Calculated properties

Formula; Space group; Case; observed; Functional; Remark; Result
TaW3Si8; Pmmm; +2% (001) biaxial strain; -; GGA-PBEsol; -; "near-Fermi-level density of states (DOS, window half-width ≈ 0.4 eV) 0.214 states/eV per atom; strain energy per atom 15.80 meV per atom; ⟨σ∥⟩ (tension positive) 8.944 GPa"
ZrTi4V2N7; R3m; -1% (0001) biaxial strain; -; GGA-PBE; -; "near-Fermi-level density of states (DOS, window half-width ≈ 0.4 eV) 0.518 states/eV per atom; ⟨σ∥⟩ (tension positive) -5.298 GPa"
Hf3TiNb2N6; C2/m; -3% [001] uniaxial strain; -; GGA-PBE; -; "near-Fermi-level density of states (DOS, window half-width ≈ 0.4 eV) 0.365 states/eV per atom; strain energy per atom 11.71 meV per atom; uniaxial stress (tension positive) -11.32 GPa"
Ga3B3N4P2; P3m1; -; -; rev-vdW-DF2; -; near-Fermi-level density of states (DOS, window half-width ≈ 0.4 eV) 0.238 states/eV per atom
Hf5SnN6; C2/m; +1.2% (010) biaxial strain; -; vdW-DF-cx; -; near-Fermi-level density of states (DOS, window half-width ≈ 0.4 eV) 0.278 states/eV per atom
PbGa4Te7; P-3m1; -; -; PBE+D3; -; near-Fermi-level density of states (DOS, window half-width ≈ 0.4 eV) 0.415 states/eV per atom
SnSTe; P3m1; -; -; r2SCAN+rVV10; -; near-Fermi-level density of states (DOS, window half-width ≈ 0.4 eV) 0.318 states/eV per atom
GeTaCSn; P3m1; -; -; revPBE; -; near-Fermi-level density of states (DOS, window half-width ≈ 0.4 eV) 0.468 states/eV per atom
Nb4AlC3; P63/mmc; +0.75% uniaxial strain along [1-100]; -; GGA-PBE; -; near-Fermi-level density of states (DOS, window half-width ≈ 0.4 eV) 0.286 states/eV per atom
Ta5N6; P63/mcm; +4.5% (10-10) biaxial strain; -; rev-vdW-DF2; -; near-Fermi-level density of states (DOS, window half-width ≈ 0.4 eV) 0.290 states/eV per atom
TaWMo2S8; Pmm2; +1.2% [100] uniaxial strain; -; GGA-PBE; -; near-Fermi-level density of states (DOS, window half-width ≈ 0.4 eV) 0.215 states/eV per atom
LaBa3Ru2O9; P63/mmc; -; ordered moment 1.3 μB (6-layer polytype, for Ru, 1.5 K, neutron powder diffraction); GGA-PBE; -; "near-Fermi-level density of states (DOS, window half-width ≈ 0.4 eV) 0.364 states/eV per atom; spin polarisation in the vicinity of the Fermi level -46.11 %; maximum atom-resolved spin moment 0.735 Bohr magnetons"
ordered Pd2Ge0.75Si0.25; P-6m2; -; -; WC; -; near-Fermi-level density of states (DOS, window half-width ≈ 0.4 eV) 0.463 states/eV per atom
HfCr2CN2; P-3m1; at a pressure of 2 GPa; -; GGA-PBEsol; doubtful; near-Fermi-level density of states (DOS, window half-width ≈ 0.4 eV) 0.608 states/eV per atom
ZnCdPbO3; P4mm; -; -; LDA (VWN); -; near-Fermi-level density of states (DOS, window half-width ≈ 0.4 eV) 0.066 states/eV per atom
TiPd6Ge3Si3; P3m1; -; -; GGA-PBE; not the ground state; "near-Fermi-level density of states (DOS, window half-width ≈ 0.4 eV) 0.537 states/eV per atom; spin polarisation in the vicinity of the Fermi level 9.22 %; maximum atom-resolved spin moment 0.591 Bohr magnetons"
Hf3Co4Ni2Si6; F222; +1% biaxial strain in the (001) plane, other dimensions held; -; GGA-PBEsol; -; "near-Fermi-level density of states (DOS, window half-width ≈ 0.4 eV) 0.644 states/eV per atom; strain energy per atom 3.812 meV per atom; ⟨σ∥⟩ (tension positive) 4.614 GPa"
LiNbSe3; C2; -; -; GGA-PBEsol; -; "near-Fermi-level density of states (DOS, window half-width ≈ 0.4 eV) 0.352 states/eV per atom; ΔE relative to the C2/m configuration 32.32 meV per atom"
Ba3TaTi2O9; P4/mmm; -; -; GGA-PBE; -; near-Fermi-level density of states (DOS, window half-width ≈ 0.4 eV) 0.197 states/eV per atom
PtCu3Al8; C222; -; -; GGA-PBEsol; -; near-Fermi-level density of states (DOS, window half-width ≈ 0.4 eV) 0.370 states/eV per atom
Nb2Co2CuAg; Pmma; +3% shear strain between [100] and [010]; -; WC; -; "near-Fermi-level density of states (DOS, window half-width ≈ 0.4 eV) 1.288 states/eV per atom; spin polarisation in the vicinity of the Fermi level -2.93 %; maximum atom-resolved spin moment 0.527 Bohr magnetons"
YFeNi4Se8; F-43m; at a pressure of 4.5 GPa; -; GGA-PBEsol; -; "near-Fermi-level density of states (DOS, window half-width ≈ 0.4 eV) 0.707 states/eV per atom; spin polarisation in the vicinity of the Fermi level -17.35 %; maximum atom-resolved spin moment 2.656 Bohr magnetons"
PdIr2GeSi2; P4mm; at a pressure of 4 GPa; -; GGA-PBEsol; -; near-Fermi-level density of states (DOS, window half-width ≈ 0.4 eV) 0.485 states/eV per atom
WCo2Ni2Si7; R3m; -; -; r2SCAN+rVV10; -; near-Fermi-level density of states (DOS, window half-width ≈ 0.4 eV) 0.299 states/eV per atom